Computed values

V₈Ni [I4/mmm]
functional: r2SCAN meta-GGA
enthalpy of formation: -0.07 eV per atom

NaClF [I4/mmm]
functional: PBEsol+D3
enthalpy of formation: -1.97 eV per atom

Ca2Zn4AlGa3 [C222]
functional: PET-OMat-S (machine-learned potential)
enthalpy of formation: -0.31 eV per atom

GaB₃NPAs₂ [Cm]
functional: GGA-PBEsol
enthalpy of formation: -0.06 eV per atom

Rb₂Ag₂HfS₄ [C222]
functional: r2SCAN meta-GGA
enthalpy of formation: -1.22 eV per atom

Nb8Ru [I4/mmm]
functional: vdW-DF-C09
remark: doubtful: it includes the strain energy of another functional's geometry
enthalpy of formation: -0.11 eV per atom

CSi5 [R32]
functional: SevenNet-0 (machine-learned potential)
enthalpy of formation: 0.24 eV per atom

zinc-blende InSb [F-43m]
functional: TPSS
enthalpy of formation: -0.07 eV per atom
observed: formation enthalpy = -30.5 kJ/mol, or -0.158 eV/atom